{"compound": "orthorhombic bismuth selenoiodide", "space_group": "Pnma", "method": "r2SCAN+D4", "volume per atom [Å3/atom]": 33.7, "observed": "volume 32.34 Å³/atom (293 K, diffraction)"}
{"compound": "MgTe2O5", "space_group": "Pbcn", "method": "revPBE", "volume per atom [Å3/atom]": 15.8, "observed": "volume 14.44 Å³/atom (295 K, diffraction)"}
{"compound": "C15 CaAl₂", "space_group": "Fd-3m", "method": "r2SCAN meta-GGA", "formation energy per atom [eV/atom]": -0.36, "observed": "formation enthalpy -100 kJ/mol"}
{"compound": "trirutile-type nickel tantalate", "method": "DFT (PBE)", "unit-cell parameter a [Å]": 4.785, "c lattice constant [Å]": 9.113, "observed": "a = 4.722, c = 9.15 Å (trirutile)"}
{"compound": "orthorhombic Ag₈GeS₆", "space_group": "Pna2₁", "method": "DFT (PBE)", "remark": "it relaxed far from the starting structure", "unit-cell parameter a [Å]": 15.289, "lattice parameter b [Å]": 7.630, "c lattice constant [Å]": 10.735, "observed": "a = 15.147, b = 7.469, c = 10.584 Å (powder X-ray diffraction, on the paper's own axes)"}
{"compound": "orthorhombic cesium thiocyanate", "space_group": "Pnma", "method": "r2SCAN+D3", "unit-cell parameter a [Å]": 7.958, "lattice parameter b [Å]": 6.231, "c lattice constant [Å]": 8.368, "observed": "a = 7.978, b = 6.332, c = 8.332 Å (diffraction, on the paper's own axes)"}
{"compound": "monoclinic KInSe₂", "space_group": "C2/c", "method": "PBE+D3", "remark": "it relaxed far from the starting structure", "theoretical VBM–CBM gap [eV]": 1.52, "observed": "KInSe2 (C2/c): band gap 2.71 eV (film, UV/visible spectroscopy)"}
{"compound": "chalcopyrite magnesium silicon phosphide", "system": "using the r²SCAN-relaxed structure", "method": "QSGW", "theoretical VBM–CBM gap [eV]": 2.65, "observed": "band gap 2.34 eV (chalcopyrite, UV-vis-NIR transmittance)"}
{"compound": "chalcopyrite CuGaS2", "space_group": "I-42d", "method": "BEEF-vdW", "stiffness matrix element C33 [GPa]": 98.2, "stiffness matrix element C44 [GPa]": 46.9, "stiffness matrix element C66 [GPa]": 48.5}
{"compound": "scheelite-type calcium tungsten oxide", "method": "BLYP", "highest Γ phonon frequency (with NAC) [cm-1]": 875}
{"compound": "orthorhombic Dy₄GaSbS₉", "space_group": "Aea2", "method": "PBE0", "volume per atom [Å3/atom]": 21.9, "observed": "volume 21.73 Å³/atom (293 K, diffraction)"}
{"compound": "phenacite (beryllium silicate)", "method": "r2SCAN+D3", "stiffness matrix element C33 [GPa]": 409, "stiffness matrix element C44 [GPa]": 91.8, "stiffness matrix element C66 [GPa]": 96.8, "observed": "C33 391 GPa (phenacite, single crystal, 298 K), C44 91.4 GPa"}